First-principles data

crystal  space group  case  functional  result  expt.
C52H46O4  P-1  at 3 GPa  HSE06+D3(BJ)  computed minimum direct band gap 2.644 eV  -
ilmenite nickel titanate  -  -  mBJ  net spin moment 0.4 Bohr magnetons per atom  saturation moment per atom = 0.446 μB (in a saturating field, 1.5 K, pulsed-field magnetisation)
NbSeBr2  C2  -  rev-vdW-DF2  enthalpy of formation -0.9 eV atom⁻¹  -
β-mercury sulfide  -  +1.5% equibiaxial strain in (001), other strain components zero  DFT (PBEsol)  strain energy 4.159 meV/atom; mean biaxial stress (tension positive) 1.751 GPa  -